Calculated properties

Within MACE-MPA-0 (machine-learned potential), Y4In3GaO12 in P-1 is found to have an E_form of -2.70 eV per atom. the cerium ruthenium bismuth oxide CeRuBiO in P4/nmm was studied in HSE06, where its E_form equals -1.75 eV per atom. Within SG4, TiTa3C3Si in R3m (remark: doubtful: it includes the strain energy of another functional's geometry) is found to have an E_form of -0.67 eV per atom. the tin silicide SnSi5 in P2/c was studied in OFR2 (remark: doubtful: it includes the strain energy of another functional's geometry), where its E_form equals 0.08 eV per atom. WMoV4Ti2Si4 in Cm was studied in r2SCAN+SOC (remark: doubtful: it includes the strain energy of another functional's geometry), where its E_form equals -0.25 eV per atom. WNb3C2N2 in P3m1 was studied in RPA@r2SCAN, where its E_form equals -0.68 eV per atom. Within PET-OMat-S (machine-learned potential), the Y-Sn compound YSn2 in I41/amd is found to have an E_form of -0.37 eV per atom. Experiment gives YSn2 (Cmcm) a formation enthalpy of -194.5 kJ/mol (direct isoperibol calorimetry). Within r²SCAN, AlGa2N2As in P3m1 is found to have an E_form of -0.47 eV per atom. the strontium gallium oxide Sr2Ga2O5 in Immm was studied in GGA-PBEsol, where its E_form equals -2.20 eV per atom. the lutetium zinc cadmium silicide Lu6Zn4CdSi in Cmmm was studied in HSE06, where its E_form equals -0.40 eV per atom. the neodymium copper oxide Nd2CuO4 in I4/mmm was studied in MACE-MPA-0 (machine-learned potential), where its E_form equals -2.72 eV per atom. ordered Ga0.5Al0.5N in Cm was studied in LAK (remark: doubtful: it includes the strain energy of another functional's geometry), where its E_form equals -1.14 eV per atom. the Pt-Cu-Al compound Pt3CuAl4 in Pmmm was studied in GGA-PBEsol, where its E_form equals -0.77 eV per atom. the lanthanum manganese oxide La2MnO4 in I4/mmm was studied in GGA-PBEsol, where its E_form equals -2.85 eV per atom. the Pt-Rh-Ni-Al compound Pt4Rh2NiAl7 in C2/m was studied in PET-OMat-S (machine-learned potential), where its E_form equals -0.94 eV per atom. the Cd-Sc-Pd-Ni compound CdScPdNi in F-43m was studied in GGA-PBEsol, where its E_form equals -0.49 eV per atom. the Au-Co-Sn compound AuCo2Sn2 in Pmma was studied in MACE-MPA-0 (machine-learned potential), where its E_form equals -0.06 eV per atom. Within MACE-MPA-0 (machine-learned potential), TaWNbC3 in P3m1 is found to have an E_form of -0.33 eV per atom. the lanthanum aluminum hafnium oxide La3Al15Hf5O37 in Cc was studied in GGA-PBEsol (remark: doubtful: the cell isn't fully relaxed), where its E_form equals -3.12 eV per atom. Within GGA-PBEsol, the Cu-Rh-Co-Ni compound Cu2RhCo4Ni in P4/mmm is found to have an E_form of 0.13 eV per atom. Within LDA, HgZnS2 in P63mc is found to have an E_form of -0.56 eV per atom. the bismuth telluride BiTe in F-43m was studied in r2SCAN+D3(BJ) (remark: doubtful: it includes the strain energy of another functional's geometry), where its E_form equals 0.29 eV per atom. When BiTe (P-3m1) is measured, the formation enthalpy is -34 kJ/mol (298 K, EMF of concentration cells). stishovite (SiO2) was studied in HSE06, where its E_form equals -2.76 eV per atom. In experiments on it, the formation enthalpy is -874.4 kJ/mol (stishovite, 298 K). Within SCAN+rVV10, the barium calcium technetium oxide Ba2CaTcO6 in I4/m is found to have an E_form of -2.79 eV per atom. Within optPBE-vdW, VSnPt2S8 in P3m1 is found to have an E_form of -0.57 eV per atom. the lanthanum cobalt carbide LaCoC2 in P4/nmm was studied in MACE-MPA-0 (machine-learned potential), where its E_form equals -0.10 eV per atom. Within MACE-MPA-0 (machine-learned potential), HfTiGe2O8 in C2/m is found to have an E_form of -2.57 eV per atom. Within HSE06, Ba2P2O7 in C2/m (remark: doubtful: it includes the strain energy of another functional's geometry) is found to have an E_form of -2.89 eV per atom. Within RPA@r2SCAN, the hafnium indium sulfide HfInS2 in R-3m is found to have an E_form of -1.31 eV per atom. Within r²SCAN, the silver gold thallium telluride AgAuTl2Te8 in P-1 (remark: doubtful: it includes the strain energy of another functional's geometry) is found to have an E_form of -0.02 eV per atom. Within r²SCAN, SnAl4SiTe2 in I-4 is found to have an E_form of -0.17 eV per atom. HgZn2P6F6 in C2/m was studied in rVV10, where its E_form equals -1.22 eV per atom.